- β-Ti: LDA mean density of states in a window of roughly ±0.2 eV centred on EF 2.292 states/eV per atom, ⟨vF⟩ 2.989 10⁵ m/s
- GaInO3 (R-3, no. 148), -0.5% uniaxial strain parallel to [1-100]: PBEsol unit-cell parameter a 5.225 Å, unit-cell parameter c 14.13 Å, density ρ 6.907 g/cm^3, ⟨dNN⟩ 1.986 Å, shortest In–X distance (X in the first shell) 2.107 Å, longest In bond length in the first coordination shell 2.280 Å
- AuCu3Sn4 (C2/m), +3% shear strain between [010] and [100]: PW91 mean density of states in a window of roughly ±0.2 eV centred on EF 0.336 states/eV per atom, strain-induced change in total energy 2.325 meV atom⁻¹, tangential stress 1.229 GPa
- Ta2Mo2Se3Te5, isolated sheet: PBE+D3(BJ) (remark: doubtful) work function 4.69 eV
- Be2BVO6 (R3): PBEsol enthalpy of formation -2.39 eV/atom
- rhombohedral Al4C3: PET-MAD-S 1.6 (machine-learned potential) atomic volume 11.5 Å^3/atom [measured: volume 11.42 Å³/atom (diffraction)]
- ScSbTe3 (Cm), at 1 GPa: PET-OMat-S+D3(BJ) (machine-learned potential) atomic volume 27.8 Å^3/atom
- MnCsH3 (Pm-3m, no. 221): r2SCAN atomic volume 14.8 Å^3/atom
- Ga2BAs3 (Imm2, no. 44), biaxially strained by -2% in the (010) plane: MACE-MPA-0 (machine-learned potential) lowest optical phonon frequency at Γ (imaginary shown as negative) 79.10 1/cm
- Li2SO (P63mc, no. 186): r2SCAN me* 0.57 m_e
- rutile MnF2 (P42/mnm): PBEsol atomic volume 12.8 Å^3/atom [measured: volume 13.10 Å³/atom (diffraction)]
- CrLu3O6 (Cmc21, no. 36): PBE+U enthalpy of formation -3.58 eV/atom
- Al2MgO4 spinel, biaxially strained by -1.5% in the (001) plane: rigid-ion Morse (force field) atomic volume 9.3 Å^3/atom [measured: unstrained Al2MgO4 (Fd-3m): volume 9.42 Å³/atom (diffraction)]
- ZnSiO3 (R32, no. 155), biaxially strained by +2% in the (0001) plane: PBEsol calculated direct gap Eg,dir 3.160 eV
- rutile TiO2 (P42/mnm, no. 136), at p = 2.5 GPa: GFN1-xTB (tight binding) atomic volume 9.1 Å^3/atom [measured: TiO2 (P42/mnm) at ambient pressure: volume 10.41 Å³/atom (diffraction)]
- YNbO4 (P-4m2): revPBE calculated direct gap Eg,dir 2.169 eV [measured: YNbO4 (C2/c): optical gap 4.4 eV (at an unstated temperature, from Tauc plots of transmittance, on a single crystal)]
- Na4Au2CSe (Amm2): PET-OMAD-S (machine-learned potential) bulk elastic modulus 37 GPa
- CoIrSi4 (R-3m, no. 166): PET-OMat-S (machine-learned potential) (remark: without LO-TO splitting) maximum zone-center phonon frequency (no LO-TO splitting) 345 1/cm
- Li2O (Pn-3m, no. 224): PBEsol (remark: without LO-TO splitting) maximum zone-center phonon frequency (no LO-TO splitting) 754 1/cm [measured: Li2O (antifluorite, Fm-3m): highest zone-centre phonon 520 cm⁻¹ (powder, Raman spectroscopy)]
- VMnO2S2 (Pm, no. 6), at p = 8 GPa: PBEsol magnetic moment 0.37 μ_B/atom
- Al6NiCo2 (P-3m1, no. 164): PET-OMat-S (machine-learned potential) elastic stiffness constant C44 43.45 GPa
- NiTiSi4 (Amm2, no. 38): MACE-MPA-0 (machine-learned potential) (remark: without LO-TO splitting) maximum zone-center phonon frequency (no LO-TO splitting) 345 1/cm
- TaTi2HfO8 (Cmmm, no. 65): LDA (remark: doubtful) mean density of states in a window of roughly ±0.4 eV centred on EF 0.381 states/eV per atom
- TiSiO4 (P2), +3.6% biaxial strain in the (001) plane, other dimensions held: PBE strain-induced change in total energy 18.43 meV atom⁻¹, mean in-plane normal stress in the tension-positive convention 5.972 GPa
- Li2GaAlGe2 (P-4m2): PET-OMat-S (machine-learned potential) energy difference ΔE with respect to the R3m ordered configuration 1.224 meV atom⁻¹
- NbN (Fm-3m, no. 225): PBE mean density of states in a window of roughly ±0.2 eV centred on EF 0.499 states/eV per atom, G_VRH 131.6 GPa, aggregate Young's modulus Y (VRH) 345.3 GPa, elastic stiffness constant C11 645.1 GPa, elastic stiffness constant C12 136.6 GPa, elastic stiffness constant C44 81.88 GPa [measured: shear modulus 165 GPa (Voigt average of elastic constants measured by neutron scattering), Young's modulus 360 GPa (cubic, 298 K), C11 608 GPa (295 K, neutron scattering), C12 134 GPa (295 K, neutron scattering), C44 117 GPa (295 K, neutron scattering)]
- Te4Se5 (P1, no. 1), ordered P1 structure with 67% unlike-atom pairs: PBE+D3 (remark: doubtful: the gap is so narrow that the bands may be crossed or inverted) calculated band gap 0.10 eV
- AlB7N6P2 (Pm, no. 6), at p = 1.5 GPa: GFN1-xTB (tight binding) atomic volume 10.5 Å^3/atom
- Zr3HfS2Se6 (Pm, no. 6): PBE calculated band gap 0.21 eV
- SnSiO4 (C2221, no. 20): PBE atomic volume 17.4 Å^3/atom
- CrTlCoO4 (Imma, no. 74): PBE+U unit-cell parameter a 6.195 Å, lattice constant b 6.237 Å, unit-cell parameter c 9.005 Å
- HfSe2 (P42/nmc, no. 137): HSE06@PBE calculated direct gap Eg,dir 1.038 eV [measured: HfSe2 (1T, P-3m1): smallest direct gap 2.02 eV (reflectivity)]